Calculated properties

When tetragonal TaMo8 in I4/mmm is calculated with v2-sregTM, the DOS within ~0.2 eV of E_F is 0.517 states/eV per atom.
When monoclinic AgMgInSe3 in Cm is calculated with DFT-PBEsol (remark: without LO-TO splitting), the ω_max(Γ) is 289 cm⁻¹.
We ran DFT-PBEsol on cubic RhSn2 in Fm-3m and found that its formation energy is -0.45 eV per atom.
We ran DFT-HSE06 on orthorhombic Sr2TiO4 in Pbam (in the Sr2HfO4 lattice) and found that its calculated bandgap energy is 4.18 eV. Experiment gives unstrained Sr2TiO4 (I4/mmm) a band gap of 3.52 eV (powder, 295 K, diffuse reflectance).
We ran DFT-PBEsol on tetragonal Sc2Ag3 in I4/mmm and found that its formation energy is -0.30 eV per atom.
We ran DFT (LDA) on rhombohedral BaSrAgZn in R3m (remark: doubtful) and found that its average electron speed at the Fermi level is 4.416 10⁵ m/s.
When monoclinic La6Ge2SeS3 in C2 is calculated with PET-OMAD-S (machine-learned potential), the Hill-averaged shear modulus G_H is 20.10 GPa, the VRH Young's modulus is 55.10 GPa, the Γ-point frequency of the computational cell's topmost phonon branch is 227.5 cm⁻¹, the ΔH_mix relative to La3GeSe2 (Immm) and La3GeS2 (Immm) is 0.381 meV/atom, the ν (Hill average) is 0.370 and the isotropic aggregate V_P is 4.061 km s⁻¹.
When monoclinic GaAl5P5As in Cm is calculated with PET-OMat-S (machine-learned potential), the compression modulus is 79 GPa.
We ran rev-vdW-DF2 on hexagonal Mo4AlSiN2 in P-6m2 and found that its DOS within ~0.2 eV of E_F is 0.928 states/eV per atom.
When monoclinic In3P2Sb in Cm is calculated with DFT-r2SCAN, the Γ-point frequency of the computational cell's topmost phonon branch is 320.7 cm⁻¹.
We ran DFT-PBEsol on rhombohedral GaN in R3m ((0001) plane strained biaxially by -1.6%) (remark: without LO-TO splitting) and found that its ω_max(Γ) is 718 cm⁻¹. In the lab, unstrained GaN (F-43m) shows a highest zone-centre phonon of 552 cm⁻¹.
We ran DFT-r2SCAN on cubic BaSrFe2N6 in Fm-3m (remark: doubtful) and found that its cell volume per atom is 12.3 Å^3/atom.
We ran PET-OMat-S (machine-learned potential) on orthorhombic WRh in Pmma ((010) plane strained biaxially by -1.2%) and found that its E_strained − E_unstrained is 7.395 meV/atom and its half-trace of the in-plane stress tensor (compression negative) is -6.657 GPa.
We ran DFT-PBEsol on cubic AgCo4Sn in F-43m and found that its lowest optical phonon frequency at Γ (imaginary shown as negative) is 117.1 cm⁻¹.
When rhombohedral SrPb3S4 in R-3m (uniaxially strained by +1% along [1-100], zero transverse strain) is calculated with Hartree-Fock+SOC, the E_strained − E_unstrained is 0.787 meV/atom and the uniaxial stress σ (positive in tension) is 0.853 GPa.
We ran MACE-MPA-0 (machine-learned potential) on rhombohedral RuCo2Ni2 in R-3m and found that its formation energy is 0.12 eV per atom.
When monoclinic MgCu2SiOTe3 in Cm is calculated with MACE-MPA-0 (machine-learned potential), the compression modulus is 37 GPa.
When monoclinic Sn2O3 in P2_1/c ((001) plane strained biaxially by -0.75%) is calculated with DFT-PBEsol, the static k value is 20.7.
When monoclinic PbZn3Se2STe in Cm is calculated with PET-MAD-S 1.6 (machine-learned potential), the formation energy is -0.66 eV per atom.
We ran DFT-HSE06 on AlB2-type NbB2 in P6/mmm (-1.6% biaxial strain in the (10-10) plane) and found that its DOS within ~0.2 eV of E_F is 0.272 states/eV per atom, its average electron speed at the Fermi level is 10.00 10⁵ m/s, its E_strained − E_unstrained is 10.17 meV/atom and its half-trace of the in-plane stress tensor (compression negative) is -11.88 GPa.
We ran r2SCAN+D4 on CuCl3 in C2/m (-1.2% uniaxial strain along [001]) and found that its cell volume per atom is 21.7 Å^3/atom.
We ran r2SCAN+SOC on NbCuNi6 in Cmmm and found that its DOS within ~0.2 eV of E_F is 1.038 states/eV per atom.
When rhombohedral Ca2Pd3Si in R-3m ((11-20) plane strained biaxially by -1%) is calculated with DFT-r2SCAN (remark: without LO-TO splitting), the ω_max(Γ) is 284 cm⁻¹.
When monoclinic Li3PTeSe3 in Cm ((100) plane strained biaxially by -0.75%) is calculated with DFT-PBEsol, the calculated minimum direct band gap is 1.764 eV.
We ran DFT-r2SCAN on tetragonal TiAlC2 in P4/mmm (in the HfAlC2 lattice) (remark: without LO-TO splitting) and found that its ω_max(Γ) is 523 cm⁻¹.
We ran DFT-HSE06 on trigonal RbCu3O2 in P-3m1 and found that its cell volume per atom is 21.2 Å^3/atom.
We ran DFT-HSE06 on rhombohedral BaSrSbI in R3m and found that its lattice constant a is 4.968 Å, its c-axis length is 24.35 Å, its mass per unit volume is 4.533 g cm⁻³ and its mean nearest-neighbour distance is 3.408 Å.
When Y4Al3N7 in R3m is calculated with DFT-PBEsol (remark: without LO-TO splitting), the ω_max(Γ) is 660 cm⁻¹.
We ran mBEEF on CrB-type YCo and found that its DOS within ~0.2 eV of E_F is 0.926 states/eV per atom and its average electron speed at the Fermi level is 1.943 10⁵ m/s.
When MnO2 in Pnnm (at 4.5 GPa) is calculated with DFT (LDA), the largest single-site spin moment (m_max) is 2.811 Bohr magnetons. In the lab, MnO2 (rutile, P42/mnm) at ambient pressure shows an ordered moment of 2.34 μB (for Mn, neutron scattering).
We ran PET-MAD-S 1.6+D3(BJ) (machine-learned potential) on In2GaP2As in I-4m2 (+1.5% biaxial strain in the (001) plane) and found that its cell volume per atom is 24.6 Å^3/atom.
When orthorhombic Hf2BC in Amm2 is calculated with r2SCAN+SOC, the formation energy is -0.54 eV per atom.